Crystal, Space group, System, Method, Remark, Result, experiment
ReO3-type WO3, -, -, PET-OMAD-S (machine-learned potential), -, mean atomic volume 14 Å³ per atom, WO3 (P21/c): volume = 13.24 Å³/atom (diffraction)
IrIn2, Fddd, "+1.6% biaxial strain in the (010) plane, other dimensions held", PBE, -, DOS near E_F (about ±0.4 eV) 0.561 states/eV per atom; E(ε) − E(0) 7.817 meV/atom; ⟨σ_∥⟩ (tension positive) 3.679 GPa, -
ordered ReS1.5Se0.5, P3m1, -, PBE+D3(BJ), -, mean atomic volume 17 Å³ per atom, -
Ti2Ta2VN5, I4mm, -, PBEsol, -, DOS near E_F (about ±0.2 eV) 0.494 states/eV per atom, -
ordered In0.75Ga0.25Se, I-42m, -, LDA, without LO-TO splitting, highest phonon wavenumber at q = 0 (without LO–TO splitting) 254 cm-1, -
Y3GaO6, Cmc2_1, -, PBEsol, -, unit cell dimension a 8.791 angstrom; cell length b 11.03 angstrom; c 5.380 angstrom; density 5.507 g/cc; mean NN distance 2.029 angstrom; min. Ga–1NN distance 1.838 angstrom, "a = 8.843, b = 11.098, c = 5.398 Å (powder, 295 K, X-ray diffraction, on the paper's own axes)"
YBa2Cu3O7, Pmmm, -1% biaxial strain in the (001) plane, r2SCAN, -, DOS near E_F (about ±0.4 eV) 0.231 states/eV per atom; E(ε) − E(0) 2.718 meV/atom; ⟨σ_∥⟩ (tension positive) -3.365 GPa, -
LiAg2Ga, Fm-3m, on the lattice of LiAg2Al, PBE+D3, -, DOS near E_F (about ±0.2 eV) 0.263 states/eV per atom; Fermi-surface average of v_F 12.46 10⁵ m/s, -
InAl2NP2, I-4m2, -, r2SCAN, -, theoretical minimum direct band gap 0.652 eV, -
Rb3Fe2O4, Fdd2, -, PBE+U, -, largest atomic spin magnetic moment 4.190 μB, -
YSc4GaN6, P4mm, -, rSCAN, doubtful: it includes the strain energy of another functional's geometry, heat of formation -1.7 eV per atom, -
In2GaP2Bi, P3m1, "(0001) in-plane biaxial strain of -1.5%, no out-of-plane cell relaxation", PBEsol, -, DOS near E_F (about ±0.2 eV) 0.043 states/eV per atom; E(ε) − E(0) 5.666 meV/atom; ⟨σ_∥⟩ (tension positive) -2.235 GPa, -
Li2EuGaF7, Imma, -, PBE+U, -, largest atomic spin magnetic moment 6.740 μB, -
Ga5AlN6, Cm, uniaxial strain ε = -2.4% along [010], SevenNet-l3i5 (machine-learned potential), -, mean atomic volume 11 Å³ per atom, -
ZrSSe, -, "free-standing 2D crystal, in the SnSSe lattice", LDA, without LO-TO splitting, highest phonon wavenumber at q = 0 (without LO–TO splitting) 320 cm-1, -
Al2S3, Cc, -3% biaxial strain in the (001) plane, PBEsol, -, electron effective mass 0.46 m0, -
CaAl2SnO6, R32, at 5 GPa, rigid-ion Morse (force field), -, mean atomic volume 10 Å³ per atom, -
ordered In0.75Ga0.25N, C2/m, (001) in-plane biaxial strain of -1.6%, GFN1-xTB (tight binding), -, E(ε) − E(0) 5.430 meV/atom; ⟨σ_∥⟩ (tension positive) -3.894 GPa, -
SiO2, I-4m2, (100) in-plane biaxial strain of -1.5%, non-SCC DFTB (tight binding), -, mean atomic volume 20 Å³ per atom, unstrained SiO2 (P3221): volume = 12.57 Å³/atom (diffraction)
Rb2PdC2, P-3m1, +1.5% biaxial strain in the (0001) plane, AM05, -, theoretical minimum direct band gap 1.480 eV, "unstrained Rb2PdC2 (P-3m1): smallest direct gap = 2.77 eV (powder, diffuse reflectance)"
beta-Ge3N4, P6_3/m, uniaxial strain ε = -1.5% along [1-100], PET-OMat-S+D3(BJ) (machine-learned potential), -, mean atomic volume 12 Å³ per atom, -
Y2PF3, Cmmm, pressure: 4 GPa, r2SCAN, -, hole eff. mass (directional harmonic avg.) 2.123 m0, -
V2WCN2, Amm2, +1.5% biaxial strain in the (001) plane, PBEsol, -, mean atomic volume 9 Å³ per atom, -
Hg3SeTe2, P3m1, -, SCAN, doubtful: it includes the strain energy of another functional's geometry, heat of formation -0.2 eV per atom, -
ScGa3O6, Cm, (001) in-plane biaxial strain of +1%, r2SCAN, -, E(ε) − E(0) 0.870 meV/atom; ⟨σ_∥⟩ (tension positive) 1.719 GPa, -
VB2, P6_3/mmc, pressure: 8 GPa, optB88-vdW, -, DOS near E_F (about ±0.4 eV) 0.226 states/eV per atom, -
In6GeS, P-6m2, at 0.5 GPa, MACE-MPA-0 (machine-learned potential), -, mean atomic volume 30 Å³ per atom, -
rock-salt InAs, Fm-3m, -, RPBE, -, mean atomic volume 24 Å³ per atom, InAs (F-43m): volume = 27.79 Å³/atom (diffraction)
fcc Au, -, -, r2SCAN, -, C44 28.84 GPa; VRH Poisson's ratio 0.438; longitudinal acoustic velocity (polycrystalline average) 3.138 km s⁻¹; polycrystalline shear wave velocity 1.044 km s⁻¹; Debye temperature (elastic) 135.5 K, "C44 = 42 GPa (fcc, 298 K), Poisson's ratio = 0.44 (fcc), longitudinal speed of sound = 3.24 km/s (approximate), transverse speed of sound = 1.19 km/s (polycrystal), Debye temperature = 165 K (compiled low-temperature limit)"
W3Hf5Si6Ge2, Pmm2, -, LAK, -, mean atomic volume 17 Å³ per atom, -
AuCu2AsS4, P-42m, -, PBE, -, mean atomic volume 20 Å³ per atom, -
ordered Ba0.5Sr0.5Hf0.5Zr0.5O3, Pmmm, uniaxial strain ε = -0.5% along [001], r2SCAN, -, mean atomic volume 14 Å³ per atom, -